Simulation summary

| Crystal | Space group | System | Method | Result | expt. |
|---|---|---|---|---|---|
| PdCd3 | Pm-3m | - | PBE | C44 37.80 GPa; isotropic Poisson ratio (VRH) 0.370; polycrystalline longitudinal elastic wave velocity v_l 3.464 km s⁻¹; polycrystalline shear wave velocity 1.571 km s⁻¹; Debye temperature (elastic) 196.7 K | - |
| RuNiAl3 | I4mm | - | SevenNet-l3i5 (machine-learned potential) | C44 45.27 GPa; isotropic Poisson ratio (VRH) 0.368; polycrystalline longitudinal elastic wave velocity v_l 5.758 km s⁻¹; polycrystalline shear wave velocity 2.628 km s⁻¹; Debye temperature (elastic) 371.5 K | - |
| Au | Fm-3m | - | PBE | C44 35.07 GPa; isotropic Poisson ratio (VRH) 0.425; polycrystalline longitudinal elastic wave velocity v_l 2.970 km s⁻¹; polycrystalline shear wave velocity 1.074 km s⁻¹; Debye temperature (elastic) 137.8 K | C44 = 42.4 GPa (single crystal, 300 K), Poisson's ratio = 0.42, longitudinal speed of sound = 3.2 km/s, transverse speed of sound = 1.2 km/s (approximate), Debye temperature = 164 K (calorimetric, from T-cubed law below 20 K) |
| trigonal CdZnO2 | P3m1, #156 | - | SevenNet-l3i5 (machine-learned potential) | C44 21.32 GPa; isotropic Poisson ratio (VRH) 0.391; polycrystalline longitudinal elastic wave velocity v_l 4.927 km s⁻¹; polycrystalline shear wave velocity 2.083 km s⁻¹; Debye temperature (elastic) 286.5 K | - |
| face-centered cubic copper | - | - | PBE | C44 78.29 GPa; isotropic Poisson ratio (VRH) 0.338; polycrystalline longitudinal elastic wave velocity v_l 4.847 km s⁻¹; polycrystalline shear wave velocity 2.395 km s⁻¹; Debye temperature (elastic) 349.9 K | C44 = 75.7 GPa (single crystal, 298 K), Poisson's ratio = 0.343 (A1 (fcc)), longitudinal speed of sound = 4800 m/s, or 4.8 km/s (298 K, approximate typical value), transverse speed of sound = 2320 m/s (A1 (fcc)), Debye temperature = 343 K (compiled low-temperature limit) |
| fluorite-type PtSn2 | Fm-3m, #225 | - | PBEsol | C44 23.70 GPa | - |
| trigonal InScN2 | P3m1, #156 | on the lattice of InAlN2 | PET-MAD-S 1.6 (machine-learned potential) | C44 21.96 GPa | - |
| face-centered cubic elemental rhodium | - | - | PBE | C44 188.1 GPa; isotropic Poisson ratio (VRH) 0.250; polycrystalline longitudinal elastic wave velocity v_l 6.204 km s⁻¹; polycrystalline shear wave velocity 3.583 km s⁻¹; Debye temperature (elastic) 490.5 K | C44 = 184 GPa (single crystal), Poisson's ratio = 0.26 (fcc, 298 K, annealed), longitudinal speed of sound = 6190 m/s, or 6.19 km/s, transverse speed of sound = 3465 m/s (polycrystal, 293 K), Debye temperature = 480.15 K |
| L12 Ni3Pt | - | - | vdW-DF2 | C44 92.19 GPa; maximum atom-resolved spin moment 0.707 μ_B; isotropic Poisson ratio (VRH) 0.321; polycrystalline longitudinal elastic wave velocity v_l 4.599 km s⁻¹; polycrystalline shear wave velocity 2.362 km s⁻¹; Debye temperature (elastic) 332.3 K | - |
| 2H-gallium monoarsenide | - | - | PET-OMat-S (machine-learned potential) | C44 31.94 GPa; isotropic Poisson ratio (VRH) 0.231; hardness (Vickers, empirical estimate) 5.720 GPa; polycrystalline longitudinal elastic wave velocity v_l 4.635 km s⁻¹; polycrystalline shear wave velocity 2.741 km s⁻¹; Debye temperature (elastic) 314.2 K | GaAs (F-43m): Poisson's ratio = 0.244 (isotropic average of measured elastic constants), Vickers hardness = 6.8 GPa (load 0.5 N, 295 K), longitudinal speed of sound = 5.24 km/s, transverse speed of sound = 3.35 km/s (single crystal, 300 K, piezoelectrically active shear mode); GaAs (zincblende, F-43m): Debye temperature = 340 K |
| RuNiAl4 | R-3m | - | SevenNet-l3i5 (machine-learned potential) | C44 19.78 GPa; isotropic Poisson ratio (VRH) 0.409; polycrystalline longitudinal elastic wave velocity v_l 5.099 km s⁻¹; polycrystalline shear wave velocity 2.003 km s⁻¹; Debye temperature (elastic) 268.2 K | - |
| Rh2CuAl2 | P3m1 | - | MACE-MPA-0 (machine-learned potential) | C44 21.30 GPa; isotropic Poisson ratio (VRH) 0.384; polycrystalline longitudinal elastic wave velocity v_l 5.220 km s⁻¹; polycrystalline shear wave velocity 2.268 km s⁻¹; Debye temperature (elastic) 306.9 K | - |
| trigonal TlAlPAs | P3m1, #156 | on the lattice of InAlPAs | PBE+D3 | C44 22.62 GPa; isotropic Poisson ratio (VRH) 0.318; polycrystalline longitudinal elastic wave velocity v_l 4.305 km s⁻¹; polycrystalline shear wave velocity 2.225 km s⁻¹; Debye temperature (elastic) 255.2 K | - |
| rhombohedral PbZnSe2 | R-3m, #166 | - | PET-MAD-S 1.6 (machine-learned potential) | C44 26.17 GPa; isotropic Poisson ratio (VRH) 0.349; polycrystalline longitudinal elastic wave velocity v_l 3.459 km s⁻¹; polycrystalline shear wave velocity 1.667 km s⁻¹; Debye temperature (elastic) 194.3 K | - |
| Pt | Fm-3m | - | PBE | C44 65.86 GPa; isotropic Poisson ratio (VRH) 0.396; polycrystalline longitudinal elastic wave velocity v_l 3.956 km s⁻¹; polycrystalline shear wave velocity 1.643 km s⁻¹; Debye temperature (elastic) 221.4 K | C44 = 76.5 GPa (fcc), Poisson's ratio = 0.39 (298 K), longitudinal speed of sound = 4.15 km/s, transverse speed of sound = 1.67 km/s (polycrystal, 293 K), Debye temperature = 229 K |
| LaB12Si | P4/mmm | - | SevenNet-l3i5 (machine-learned potential) | C44 12.51 GPa | - |
| Zn3Hg3Se2Te4 | P3m1 | - | Stillinger-Weber (force field) | C44 16.04 GPa; isotropic Poisson ratio (VRH) 0.351; polycrystalline longitudinal elastic wave velocity v_l 3.154 km s⁻¹; polycrystalline shear wave velocity 1.512 km s⁻¹; Debye temperature (elastic) 165.4 K | - |
| rhombohedral PbSb2S2Te2 | R-3m, #166 | - | LDA | C44 36.64 GPa; isotropic Poisson ratio (VRH) 0.258 | - |
| rhombohedral Li2NbAsO6 | R3, #146 | - | SevenNet-l3i5 (machine-learned potential) | C44 15.67 GPa; isotropic Poisson ratio (VRH) 0.314; polycrystalline longitudinal elastic wave velocity v_l 5.405 km s⁻¹; polycrystalline shear wave velocity 2.814 km s⁻¹; Debye temperature (elastic) 424.2 K | - |
| trigonal RuMo5N6 | P-3m1, #164 | - | PET-OMat-S (machine-learned potential) | C44 239.2 GPa | - |
| rhombohedral GaNbS4 | R-3m, #166 | - | PET-MAD-S 1.6 (machine-learned potential) | C44 21.44 GPa | - |
| beta-brass (CuZn) | Pm-3m | - | PBE | C44 83.61 GPa; unscreened plasma energy averaged over polarisation directions 9.588 eV; orientation-averaged ρλ product 7.254 10⁻¹⁶ Ω m²; isotropic Poisson ratio (VRH) 0.370 | C44 = 82.4 GPa (single crystal), Poisson's ratio = 0.356 (298 K, adiabatic, Hill average of single-crystal elastic constants, ultrasonic) |
| trigonal CdHgSSe | P3m1, #156 | - | PET-OMat-S (machine-learned potential) | C44 13.06 GPa; isotropic Poisson ratio (VRH) 0.356; polycrystalline longitudinal elastic wave velocity v_l 3.282 km s⁻¹; polycrystalline shear wave velocity 1.550 km s⁻¹; Debye temperature (elastic) 170.2 K | - |
| tetragonal K3BaSe2I | P4/mmm, #123 | - | PET-OMat-S (machine-learned potential) | C44 3.30 GPa; isotropic Poisson ratio (VRH) 0.318; polycrystalline longitudinal elastic wave velocity v_l 3.171 km s⁻¹; polycrystalline shear wave velocity 1.637 km s⁻¹; Debye temperature (elastic) 154.2 K | - |